First-principles data

We ran r2SCAN meta-GGA on AgCu₄NiSn₂ (Pm) ((010)-plane biaxial strain: +0.8%) and found that its a is 4.870 Å, its unit-cell parameter b is 4.319 Å, its cell length c is 5.585 Å, its density ρ is 9.307 g cm⁻³, its mean distance to the closest neighbouring atom is 2.630 Å and its shortest Sn–neighbor distance in the first coordination shell is 2.646 Å.
We ran DFT (PBE) on La₃Si₂N₃O₄ (Immm) ((001)-plane biaxial strain: +1.5%) and found that its a is 3.696 Å, its unit-cell parameter b is 3.783 Å, its cell length c is 21.00 Å, its density ρ is 6.547 g cm⁻³, its mean distance to the closest neighbouring atom is 2.111 Å and its shortest Si–neighbor distance in the first coordination shell is 1.770 Å.
We ran DFT (PBE) on Si₅GeP₈ (Pm) ((010)-plane biaxial strain: -3%) and found that its a is 9.319 Å, its unit-cell parameter b is 3.647 Å, its cell length c is 9.342 Å, its density ρ is 2.776 g cm⁻³, its mean distance to the closest neighbouring atom is 2.223 Å and its shortest Ge–neighbor distance in the first coordination shell is 2.295 Å.
When Na₂HCl (R3̄m) ((101̄0)-plane biaxial strain: -1%) is calculated with DFT (PBE), the a is 3.789 Å, the cell length c is 18.32 Å, the density ρ is 1.819 g cm⁻³, the mean distance to the closest neighbouring atom is 2.597 Å, the shortest Na–neighbor distance in the first coordination shell is 2.541 Å and the maximum first-shell bond length around sodium is 2.770 Å.
Experimentally, unstrained SiC (21R, R3m) has a = 3.079, c = 52.88 Å. Experimentally, unstrained SiC (phase not stated) has a density of 3.22 g/cm³ (whisker). When 24R-SiC (R3m) ((0001)-plane biaxial strain: +1.2%) is calculated with DFT-LDA, the a is 3.104 Å, the cell length c is 60.03 Å, the density ρ is 3.190 g cm⁻³, the mean distance to the closest neighbouring atom is 1.884 Å, the shortest C–neighbor distance in the first coordination shell is 1.883 Å and the maximum first-shell bond length around carbon is 1.897 Å.
We ran DFT (PBEsol) on RuAl₂Co (Fm3̄m) (pressure: 5 GPa) and found that its a is 5.768 Å, its density ρ is 7.407 g cm⁻³, its mean distance to the closest neighbouring atom is 2.498 Å, its shortest Al–neighbor distance in the first coordination shell is 2.498 Å, its maximum first-shell bond length around aluminum is 2.498 Å and its relative volume change is -2.272 %.
We ran DFT (PBE) on Pb₆HgZnSe₈ (P2/m) ((001)-plane biaxial strain: -2.4%) and found that its a is 7.429 Å, its unit-cell parameter b is 4.322 Å, its cell length c is 14.67 Å, its density ρ is 7.795 g cm⁻³, its mean distance to the closest neighbouring atom is 2.784 Å and its shortest Hg–neighbor distance in the first coordination shell is 2.563 Å.
When WTi3Si4 (Pmm2) (-0.5% uniaxial strain along [001]) is calculated with r2SCAN meta-GGA, the a is 3.014 Å, the unit-cell parameter b is 8.126 Å, the cell length c is 4.811 Å, the density ρ is 6.199 g cm⁻³, the mean distance to the closest neighbouring atom is 2.615 Å and the shortest Si–neighbor distance in the first coordination shell is 2.592 Å.
We ran DFT (PBE) on PdNi7Si8 (Pm) (-0.5% biaxial strain in the (010) plane) and found that its a is 5.669 Å, its unit-cell parameter b is 3.380 Å, its cell length c is 10.48 Å, its density ρ is 6.132 g cm⁻³, its mean distance to the closest neighbouring atom is 2.303 Å and its shortest Si–neighbor distance in the first coordination shell is 2.251 Å.
We ran DFT (PBEsol) on BaCaTi2O6 (Pmm2) and found that its a is 3.893 Å, its unit-cell parameter b is 7.774 Å, its cell length c is 4.037 Å, its density ρ is 5.016 g cm⁻³ and its mean distance to the closest neighbouring atom is 2.032 Å.
In the lab, unstrained SrTiO3 (phase not stated) shows a density of 5110 kg/m³ (single crystal, cubic m3m). When SrTiO₃ (P4/mbm) ((110)-plane biaxial strain: +1.6%) is calculated with DFT (PBEsol), the a is 5.529 Å, the cell length c is 3.958 Å, the density ρ is 5.037 g cm⁻³, the mean distance to the closest neighbouring atom is 2.116 Å, the shortest O–neighbor distance in the first coordination shell is 1.930 Å and the maximum first-shell bond length around oxygen is 1.979 Å.
When TaMo3S8 (Pmm2) is calculated with r²SCAN+D3(BJ), the a is 3.214 Å, the unit-cell parameter b is 12.20 Å, the cell length c is 5.569 Å, the density ρ is 5.516 g cm⁻³, the mean distance to the closest neighbouring atom is 2.411 Å and the shortest Ta–neighbor distance in the first coordination shell is 2.430 Å.
We ran PBE+D3(BJ) on Hf₂Zr₂Se₅Te₃ (Pm) ((100)-plane biaxial strain: +1.2%) and found that its a is 9.048 Å, its unit-cell parameter b is 3.813 Å, its cell length c is 9.214 Å, its density ρ is 6.884 g cm⁻³, its mean distance to the closest neighbouring atom is 2.720 Å and its shortest Zr–neighbor distance in the first coordination shell is 2.668 Å.
Measurements on NaVO3 (C2/c) find a = 10.543, b = 9.458, c = 5.876 Å (powder XRD, on the paper's own axes). Measurements on unstrained NaVO3 (α, monoclinic, C2/c) find a density of 2.91 g/cm³ (single crystal, calculated from measured cell, X-ray density). We ran DFT (PBEsol) on alpha-NaVO₃ (C2/c) ((100)-plane biaxial strain: +0.5%) and found that its a is 10.62 Å, its unit-cell parameter b is 9.590 Å, its cell length c is 5.928 Å, its density ρ is 2.857 g cm⁻³, its mean distance to the closest neighbouring atom is 1.816 Å and its shortest O–neighbor distance in the first coordination shell is 1.642 Å.
When Cs₄Cr₂O₅ (C2/c) is calculated with PBE+U, the a is 7.782 Å, the unit-cell parameter b is 18.05 Å, the cell length c is 7.734 Å and the conventional unit-cell parameter β is 104.1 deg.
We ran DFT (PBEsol) on ZrTi₂N₃ (P3̄m1) ((0001)-plane biaxial strain: +3%) and found that its a is 3.155 Å, its cell length c is 7.321 Å, its density ρ is 6.026 g cm⁻³, its mean distance to the closest neighbouring atom is 2.177 Å, its shortest Zr–neighbor distance in the first coordination shell is 2.251 Å and its maximum first-shell bond length around zirconium is 2.251 Å.
When BiSbTe3 (Pmc21) (-0.8% biaxial strain in the (001) plane) is calculated with PBE+D3(BJ), the a is 4.241 Å, the unit-cell parameter b is 12.03 Å, the cell length c is 12.65 Å, the density ρ is 7.348 g cm⁻³, the mean distance to the closest neighbouring atom is 2.959 Å and the shortest Sb–neighbor distance in the first coordination shell is 2.866 Å.
We ran r2SCAN meta-GGA on NiAl₂ (P3̄m1) ((0001)-plane biaxial strain: +1.5%) and found that its a is 2.811 Å, its cell length c is 6.024 Å, its density ρ is 4.537 g cm⁻³, its mean distance to the closest neighbouring atom is 2.461 Å, its shortest Al–neighbor distance in the first coordination shell is 2.461 Å and its maximum first-shell bond length around aluminum is 2.461 Å.
We ran PBE+U on GdNiGe₃ (P2/m) and found that its a is 4.133 Å, its unit-cell parameter b is 4.124 Å, its cell length c is 11.07 Å and its conventional unit-cell parameter β is 100.7 deg.
We ran r2SCAN meta-GGA on SnSi₃C₂Ge₂ (Pmm2) ((001)-plane biaxial strain: +1%) and found that its a is 3.172 Å, its unit-cell parameter b is 7.900 Å, its cell length c is 5.364 Å, its density ρ is 4.599 g cm⁻³, its mean distance to the closest neighbouring atom is 2.087 Å and its shortest Ge–neighbor distance in the first coordination shell is 2.387 Å.
We ran DFT (PBEsol) on BaSr₂Ti₃O₉ (P3̄m1) ((112̄0)-plane biaxial strain: +1%) and found that its a is 5.576 Å, its cell length c is 6.850 Å, its density ρ is 5.447 g cm⁻³, its mean distance to the closest neighbouring atom is 2.123 Å, its shortest Sr–neighbor distance in the first coordination shell is 2.747 Å and its maximum first-shell bond length around strontium is 2.812 Å.
When MnCrGa₂ (Fm3̄m) is calculated with DFT-LDA, the a is 5.837 Å, the density ρ is 8.227 g cm⁻³, the mean distance to the closest neighbouring atom is 2.528 Å, the shortest Cr–neighbor distance in the first coordination shell is 2.528 Å and the maximum first-shell bond length around chromium is 2.528 Å.
We ran DFT (PBE) on Hf4AlN3 (P63/mmc) (+1.5% biaxial strain in the (0001) plane) and found that its a is 3.244 Å, its cell length c is 24.55 Å, its density ρ is 11.62 g cm⁻³, its mean distance to the closest neighbouring atom is 2.346 Å, its shortest Al–neighbor distance in the first coordination shell is 2.949 Å and its maximum first-shell bond length around aluminum is 3.244 Å.
We ran DFT (PBEsol) on CoMnTe₂ (P3̄m1) (remark: doubtful) and found that its a is 3.908 Å.
When Ag6InSn (P4/mmm) (-3% biaxial strain in the (001) plane) is calculated with r2SCAN meta-GGA, the a is 5.744 Å, the cell length c is 4.433 Å, the density ρ is 9.999 g cm⁻³, the mean distance to the closest neighbouring atom is 2.864 Å, the shortest Ag–neighbor distance in the first coordination shell is 2.856 Å and the maximum first-shell bond length around silver is 3.014 Å.
Experimentally, ZrFe6Ge6 (P6/mmm) has a = 5.053, c = 8.028 Å (300 K, powder neutron diffraction). We ran DFT (PBE) on ZrFe₆Ge₆ (P6/mmm) and found that its a is 5.069 Å and its cell length c is 8.094 Å.
When BaHf₂O₅ (C2/m) (+1.5% [010] uniaxial strain) is calculated with DFT (PBEsol), the a is 18.05 Å, the unit-cell parameter b is 4.141 Å, the cell length c is 9.685 Å, the density ρ is 8.091 g cm⁻³, the mean distance to the closest neighbouring atom is 2.087 Å and the shortest Hf–neighbor distance in the first coordination shell is 1.919 Å.
Experimentally, unstrained Ni3Si (cubic, Pm-3m) has a density of 7.9 g/cm³. Experimentally, unstrained Ni3Si (L1_2, Pm-3m) has a = 3.5 Å. When Ni₃Si (Pm3̄m) ((111)-plane biaxial strain: +2.4%) is calculated with DFT (PBEsol), the a is 3.499 Å, the density ρ is 7.920 g cm⁻³, the mean distance to the closest neighbouring atom is 2.442 Å, the shortest Ni–neighbor distance in the first coordination shell is 2.442 Å, the maximum first-shell bond length around nickel is 2.506 Å and the lattice strain perpendicular to the (111) planes is -1.514 %.
In experiments on In5S5Cl (P21/m), a = 8.927, b = 3.906, c = 14.951 Å (X-ray diffraction, on the paper's own axes). We ran DFT (PBE) on In₅S₅Cl (P2₁/m) and found that its a is 9.074 Å, its unit-cell parameter b is 3.984 Å, its cell length c is 15.36 Å, its density ρ is 4.614 g cm⁻³, its mean distance to the closest neighbouring atom is 2.659 Å and its conventional unit-cell parameter β is 94.07 deg.
We ran PBE+D3(BJ) on Hf₄ZrS₂Se₈ (P3̄m1) (pressure: 1.5 GPa) and found that its a is 3.668 Å, its cell length c is 29.36 Å, its density ρ is 7.285 g cm⁻³, its mean distance to the closest neighbouring atom is 2.625 Å, its shortest S–neighbor distance in the first coordination shell is 2.533 Å and its maximum first-shell bond length around sulfur is 2.533 Å.
When Pt₄Pd₂GeSi₂ (Immm) (-1.5% [010] uniaxial strain) is calculated with r2SCAN meta-GGA, the a is 3.978 Å, the unit-cell parameter b is 3.902 Å, the cell length c is 18.30 Å, the density ρ is 13.12 g cm⁻³, the mean distance to the closest neighbouring atom is 2.464 Å and the shortest Ge–neighbor distance in the first coordination shell is 2.545 Å.
We ran PBE+U on Ba₂SrV₂O₇ (I4/mmm) and found that its a is 4.032 Å and its cell length c is 20.77 Å.